Computed values

Task: estimate the r2SCAN+rVV10 result for ZrMoN in P4/nmm.
Answer: compression modulus 262 GPa

Task: estimate the DFT (r2SCAN) result for CaAl₂S₄ in #164.
Answer: compression modulus 30 GPa

Q: What does DFT (r2SCAN) give for Li₃YAu₁₂ in #229?
A: The compression modulus is 112 GPa.

Task: estimate the DFT (r2SCAN) result for Sr₄GeO₆ in #167.
Answer: compression modulus 103 GPa

Q: What does DFT (r2SCAN) give for MgGaAlO4 in Imma?
A: The compression modulus is 204 GPa.

Q: What does r2SCAN+rVV10 give for Zn11PdTe8Se4 in P1?
A: The compression modulus is 55 GPa.

Task: estimate the DFT (r2SCAN) result for La₇Ni₁₆ in #121.
Answer: compression modulus 106 GPa

Q: What does r2SCAN+rVV10 give for RbZr₄Cl₅ in #11?
A: The compression modulus is 25 GPa.

Q: What does r2SCAN+U+rVV10 give for Co₂TaSbO₆ in #4?
A: The compression modulus is 161 GPa.

Task: estimate the DFT (r2SCAN) result for Zr₃₀BeIn₄CBi₁₈ in #157.
Answer: compression modulus 100 GPa

Q: What does DFT (r2SCAN) give for Au₂SnWO₆ in #5?
A: The compression modulus is 61 GPa.

Task: estimate the DFT (r2SCAN) result for Sc3TlSb2Te2 in R-3m.
Answer: compression modulus 49 GPa

Task: estimate the r2SCAN+U result for Ti₇Cl₁₆ in #14.
Answer: compression modulus 15 GPa

Task: estimate the DFT (r2SCAN) result for Na₃CdOF₃ in #123.
Answer: compression modulus 76 GPa

Task: estimate the DFT (r2SCAN) result for Ca₄ThB₁₀C₁₀ in #83.
Answer: compression modulus 158 GPa

Q: What does r2SCAN+rVV10 give for BiScO₄ in #2?
A: The compression modulus is 160 GPa.

Q: What does r2SCAN+rVV10 give for RbAgZrSeS₂ in #63?
A: The compression modulus is 40 GPa.

Q: What does DFT (r2SCAN) give for Li₂C₂ in #71?
A: The compression modulus is 44 GPa.
Measurements on it find a bulk modulus of 39 GPa (powder, synchrotron XRD in a diamond anvil cell).

Task: estimate the DFT (r2SCAN) result for tetragonal scheelite BiVO₄ in #88.
Answer: compression modulus 138 GPa
Experimentally, BiVO4 (C2/c) has a bulk modulus of 150 GPa.

Q: What does r2SCAN+rVV10 give for Li₂VF₆ in #148?
A: The compression modulus is 30 GPa.

Task: estimate the r2SCAN+rVV10 result for Bi₂TeS₂ in #160.
Answer: compression modulus 34 GPa

Task: estimate the DFT (r2SCAN) result for NaRuO₃ in #148.
Answer: compression modulus 89 GPa

Task: estimate the DFT (r2SCAN) result for ZnBe₃Te₄ in #186.
Answer: compression modulus 56 GPa

Q: What does DFT (r2SCAN) give for RbW₂O₆ in #51?
A: The compression modulus is 155 GPa.